Task: estimate the PET-MAD-S 1.6 (machine-learned potential) result for ordered Ta1.5Nb1.5S4 (Pm).
Answer: shear modulus (Hill average) 57.83 GPa, Young's modulus (Hill average) 142.7 GPa, highest zone-centre vibration of the computed cell 397.6 cm⁻¹, energy of mixing from Nb3S4 and Ta3S4 in the P63/m structure -1.389 meV/atom, Poisson's ratio (Hill average) 0.234 and longitudinal speed of sound in a polycrystal 5.013 km/s

Q: What does r²SCAN+D3(BJ) give for a two-dimensional crystal of Br6Ca2Hg (C2/m) (2-layer-thick film)?
A: The hole mass (harmonic mean over directions) is 0.940 m_e.

Q: What does r2SCAN meta-GGA give for the (11-20) surface of MgCdS2 (R3m) (10.2 Å film)?
A: The electron affinity is 3.66 eV.

Q: What does r2SCAN meta-GGA give for Sn substituting for Sb in Pt4Pd3Sb (C2/m) (1 in 4)?
A: The lattice constant a is 5.651 Å, the lattice constant b is 5.652 Å, the lattice constant c is 8.344 Å, the mean distance from the doped site to its 12 nearest neighbours is 2.809 Å and the change in volume per atom is -0.181 %.

Q: What does rMS-RPBEl give for the (010) surface of TiPt (Pnma) (8.9 Å film)?
A: The density of states within about 0.2 eV of the Fermi level is 1.162 states/eV per atom.

Task: estimate the BEEF-vdW result for neutral aluminum on the niobium site (Al(Nb)) in Al3Nb2Ni (P63/mmc) (36-atom cell, chemical potentials of the pure elements) (remark: doubtful: it includes the strain energy of another functional's geometry).
Answer: formation energy 1.45 eV

Task: estimate the r²SCAN+SOC result for arsenic substituting for sulfur (As(S)) (site 1 of 4) in ordered In0.75Ga0.25S (P2/m) (1 out of 16) (remark: doubtful: it includes the strain energy of another functional's geometry).
Answer: substitution energy 2.17 eV

Task: estimate the DFT (PBEsol) result for Hf substituting for Ti in TiRhZn (P-3m1) (1 in 12).
Answer: density of states within about 0.4 eV of the Fermi level 0.570 states/eV per atom

Q: What does r2SCAN meta-GGA give for the (110) facet of HfMoZnZr (F-43m) (film 4.7 angstroms in thickness)?
A: The work function is 4.09 eV.

Q: What does DFT (PBEsol) give for neutral nickel on the silicon site (Ni(Si)) (site 2 of 2) in HfNi4Si4Ti3 (P-43m) (24-site supercell) (remark: doubtful)?
A: The net spin moment of the cell is 0.107 μB and the largest spin moment on one atom is 0.025 μB.

Q: What does WC give for neutral hydrogen at an interstitial site (H(i)) in ordered Rb0.8K0.2I (Immm) (30-atom cell, chemical potentials of the pure elements) (remark: doubtful: it includes the strain energy of another functional's geometry)?
A: The formation energy is 1.93 eV.

Q: What does r2SCAN meta-GGA give for bromine substituting for sulfur (Br(S)) (site 2 of 3) in AlNaP2S6 (Fdd2) (1 out of 24)?
A: The net spin moment of the cell is 1 μB and the largest spin moment on one atom is 0.228 μB.

Task: estimate the RS-DDH+SOC result for SrMgCdSbBi (Cm).
Answer: calculated band gap 0.20 eV

Task: estimate the DFT (PBEsol) result for Ge substituting for In (site 1 of 4) in In8P7As (Pmmm) (1 in 16).
Answer: substitution energy 0.19 eV

Q: What does DFT (PBEsol) give for RuTa4 (C2/m)?
A: The density of states within about 0.4 eV of the Fermi level is 0.653 states/eV per atom.

Q: What does DFT (PBEsol) give for Ag2Au3Ba3 (P21/m)?
A: The density of states within about 0.4 eV of the Fermi level is 0.441 states/eV per atom.

Task: estimate the HSEsol result for a two-dimensional crystal of SbScSe2Te (remark: doubtful).
Answer: electron affinity 3.69 eV

Q: What does DFT (PBEsol) give for Mg2S3SeZn2 (P4/mmm)?
A: The elastic constant C33 is 159.1 GPa, the elastic constant C44 is 50.12 GPa, the Poisson's ratio (Hill average) is 0.248, the longitudinal speed of sound in a polycrystal is 5.959 km/s, the transverse speed of sound in a polycrystal is 3.449 km/s and the elastic Debye temperature is 440.7 K.

Task: estimate the r²SCAN+SOC result for the (010) facet of Mg3PdPt (Cmcm) (film 15.9 angstroms in thickness).
Answer: work function 2.79 eV

Q: What does DFT (PBEsol) give for LaSb (P4/mmm)?
A: The formation energy is -1.09 eV per atom.
When LaSb (Fm-3m) is measured, the formation enthalpy is -261.1 kJ/mol (300 K, direct-reaction isoperibol calorimetry).

Q: What does HSE06 hybrid DFT give for the (100) surface of Sc5SiS5 (C2/m) (11.0 Å film) (remark: doubtful: it includes the strain energy of another functional's geometry)?
A: The surface energy is 1.55 J/m².

Q: What does r²SCAN+rVV10 give for a neutral zinc monovacancy (V(Zn)) (site 2 of 2) in ordered Cd0.5Zn0.5O (R3m) (32-site supercell)?
A: The net spin moment of the cell is 2 μB and the largest spin moment on one atom is 0.449 μB.

Task: estimate the r²SCAN+D3(BJ) result for As substituting for Ti in 1T-TiS2 (P-3m1) (1 in 9).
Answer: lattice constant a 3.426 Å, lattice constant c 5.643 Å, mean distance from the doped site to its 6 nearest neighbours 2.426 Å and change in volume per atom 0.421 %

Task: estimate the WC result for Cu2RhTi (I4/mmm).
Answer: density of states within about 0.2 eV of the Fermi level 0.405 states/eV per atom and mean Fermi velocity 3.980 10⁵ m/s

Task: estimate the PET-OMAD-S (machine-learned potential) result for phosphorus substituting for silicon (P(Si)) in cubic antiperovskite Ca3OSi (1 out of 7).
Answer: substitution energy -0.86 eV

Q: What does r2SCAN meta-GGA give for the (11-20) surface of IrCo2AgAl4 (R-3m) (8.4 Å film)?
A: The work function is 4.91 eV.

Task: estimate the vdW-DF-cx result for the (100) facet of O2Ru (C2/m) (film 6.9 angstroms in thickness).
Answer: work function 5.67 eV
When O2Ru (P42/mnm) is measured, the work function is 4.95 eV (uniformly oxidised above 600 C).

Q: What does TPSS give for the (010) facet of Cr2O3 (Immm) (film 7.7 angstroms in thickness) (remark: not the ground state)?
A: The electron affinity is 3.62 eV.
Experiment gives Cr2O3 (R-3c) an electron affinity of 3.93 eV.

Task: estimate the r2SCAN meta-GGA result for sulfur substituting for tellurium (S(Te)) (site 2 of 3) in Cd2Te3Zn (Cc) (1 out of 18).
Answer: substitution energy -0.41 eV

Q: What does PET-MAD-S 1.6 (machine-learned potential) give for neutral titanium on the indium site (Ti(In)) in HfInNTi (P-3m1) (32-atom cell, chemical potentials of the pure elements)?
A: The formation energy is 0.89 eV.

Task: estimate the DD-r²SCANH result for silicon substituting for sulfur (Si(S)) in PtS (P42/m) (Si doping level: 6.25%).
Answer: calculated widest gap near the Fermi level 0.567 eV and calculated gap between filled and empty levels 0.567 eV
When PtS (tetragonal, B17, P42/mmc) is measured, the band gap is 0.64 eV (polycrystal, thermal gap, p-type).

Task: estimate the r²SCAN+rVV10 result for Nb2Ir2GaBi (I-42d) (remark: doubtful).
Answer: electron effective mass 0.27 electron masses